DFT results

| Compound | Symmetry | System | Theory | Remark | Result | lab value |
|---|---|---|---|---|---|---|
| PbV2O6 | No. 162 | - | MACE-MPA-0 (machine-learned potential) | - | wavenumber of the lowest-lying optical phonon at the Brillouin zone centre (negative if imaginary) -169.1 cm⁻¹ | - |
| Ba2Ag3Se2P2 | I4/mmm | - | vdW-DF3-opt2 | - | N(E) within ~0.2 eV of E_F 0.235 states/eV per atom | - |
| Sr2Pt4AgSb3 | No. 115 | - | PBEsol | doubtful | N(E) within ~0.2 eV of E_F 0.391 states/eV per atom | - |
| ordered CdS0.25Te0.75 | No. 160 | - | PBEsol | - | volume 31.7 Å³ per atom | - |
| TaNb2MoCo8 | P3m1 | at 10 GPa | r2SCAN | doubtful | net magnetization 1.14 μ_B/atom | - |
| Ag2P2O7 | No. 12 | - | HSE06 | doubtful: it includes the strain energy of another functional's geometry | formation enthalpy -1.46 eV per atom | - |
| Kr | No. 229 | - | TASK | - | theoretical bandgap energy 11.45 eV | Kr (Fm-3m): band gap = 11.6 eV (exciton series limit in absorption and reflection) |
| IrCu2Al4 | No. 65 | - | r2SCAN | - | N(E) within ~0.2 eV of E_F 0.227 states/eV per atom | - |